DFT results

HSE06 hybrid DFT gives SiSe (space group Cmc2_1) a calculated lowest direct bandgap of 1.06 eV. HSE06 hybrid DFT predicts that InAlN2 (space group Pna2_1) has a calculated lowest direct bandgap of 2.79 eV and a calculated band gap including spin-orbit coupling of 2.78 eV. Experiment gives Al0.5In0.5N (alloy, wurtzite, P63mc) an optical gap of 2.56 eV (film, sputtered on sapphire, degenerate n-type 10^20-10^21 cm-3, Burstein-Moss shifted). HSE06 hybrid DFT gives baddeleyite-type NbON (space group P21/c) a calculated lowest direct bandgap of 2.89 eV and a calculated band gap including spin-orbit coupling of 2.76 eV. When NbON (P21/c) is measured, the band gap is 2.1 eV (film). HSE06 hybrid DFT gives HgZnO2 (space group R-3m) a calculated lowest direct bandgap of 2.32 eV and a calculated band gap including spin-orbit coupling of 2.29 eV. HSE06 hybrid DFT gives Ca2PN3 (space group Cmce) a calculated lowest direct bandgap of 3.94 eV. HSE06 hybrid DFT predicts that Cd3BeTe4 (space group P-43m) has a calculated lowest direct bandgap of 2.10 eV and a calculated band gap including spin-orbit coupling of 1.80 eV. HSE06 hybrid DFT gives KSnAs (space group P63mc) a calculated lowest direct bandgap of 0.86 eV and a calculated band gap including spin-orbit coupling of 0.79 eV. Experimentally, KSnAs (P63mc) has an optical gap of 0.65 eV (from a Tauc plot for an indirect gap, at an unstated temperature, by diffuse reflectance). HSE06 hybrid DFT predicts that GdCrO3 (space group Pnma) has a calculated lowest direct bandgap of 4.48 eV. In experiments on it, the optical gap is 3.21 eV (from a Tauc plot for a direct gap, at an unstated temperature, by diffuse reflectance, on a powder). HSE06 hybrid DFT predicts that SrSeO3 (space group P2_1/m) has a calculated lowest direct bandgap of 4.96 eV. HSEsol gives HgCdTe2 (space group P-4m2) a calculated lowest direct bandgap of 0.67 eV, a theoretical density of 6.95 g cm⁻³ and a decomposition energy (negative if stable) of 4 meV per atom. HSE06 hybrid DFT predicts that Ba2MnO3 (space group C2/c) has a calculated lowest direct bandgap of 3.53 eV, a theoretical density of 5.88 g cm⁻³ and a decomposition energy (negative if stable) of -11 meV per atom. HSE06 hybrid DFT predicts that Cs3OCl (space group Pnma) has a calculated lowest direct bandgap of 3.08 eV. HSE06 hybrid DFT gives GdAlO3 perovskite (space group Pnma) a calculated lowest direct bandgap of 6.92 eV, a theoretical density of 7.45 g cm⁻³ and a decomposition energy (negative if stable) of -8 meV per atom. In the lab, GdAlO3 (Pnma) shows an optical gap of 7.08 eV (host exciton energy) and a density of 7.44 g/cm³ (perovskite, from unit-cell volume). r2SCAN meta-GGA gives SrCu2GeSe4 (space group Ama2) a calculated lowest direct bandgap of 1.06 eV. HSE06 hybrid DFT gives Mg6GeO8 (space group Fm-3m) a calculated lowest direct bandgap of 6.23 eV. HSE06 hybrid DFT predicts that Zn2Sn2As3P (space group C2) has a calculated lowest direct bandgap of 0.91 eV.